First-principles data

Formula, Space group, Case, Theory, Remark, Result, experiment
CuInSnTeSe3, No. 1, -2.4% uniaxial deformation along [010], DFT-HSE06, -, volume 28.3 Å³/atom, -
URh2Sn2, No. 139, -, PBEsol+SOC, not the ground state, "density of states within about 0.4 eV of the Fermi level 1.545 states/eV per atom; largest spin moment on one atom 2.042 μB; largest orbital moment on one atom, in size 3.528 μB", -
BaSi2, No. 212, -1.2% isotropic strain within the (001) plane, PET-OMat-S (machine-learned potential), -, "energy relative to the unstrained cell 1.527 meV/atom; mean in-plane stress, positive in tension -0.836 GPa", -
Ti3Al, No. 194, -1% isotropic strain within the (11-20) plane, r2SCAN+D3(BJ)-ATM, -, volume 16.1 Å³/atom, "unstrained Ti3Al (P63/mmc): volume 16.72 Å³/atom (300 K, diffraction)"
C14H8N2Se3, No. 29, -, r2SCAN+D4, -, mean electron effective mass 2.95 m_e, -
Ca2CdO2I2, C2/m, -, SevenNet-0 (machine-learned potential), without LO-TO splitting, highest zone-center phonon frequency 469 cm-1, -
GdCdAsO, No. 129, -, DFT-r2SCAN, -, net magnetic moment 1.75 μB/atom, -
C6H14F2N2O10Sn2, P-1, -, rVV10, -, volume 9.7 Å³/atom, volume 9.83 Å³/atom (diffraction)
Bi8TeSe3S2, No. 6, -, r2SCAN+D3(BJ), -, lattice constant a 7.361 Å; lattice constant b 4.258 Å; lattice constant c 13.90 Å; density 8.138 g/cm³; mean distance to the nearest neighbour 2.932 Å; β of the conventional cell 100.3 °, -
CaCoNiSi2, I-4m2, -, PBEsol+DMFT, -, largest lasting moment of a d shell in the paramagnet 0.268 μB; largest instantaneous moment of a d shell 1.373 μB; mass enhancement of the quasiparticles 1.315, -
In2SnC, No. 194, -, WC, -, density of states within about 0.2 eV of the Fermi level 0.268 states/eV per atom, -
wolframite-type InNbO4, -, "under biaxial strain of +2% in the (001) plane, other dimensions fixed", MGGAC, doubtful, mean electron effective mass 1.15 m_e, -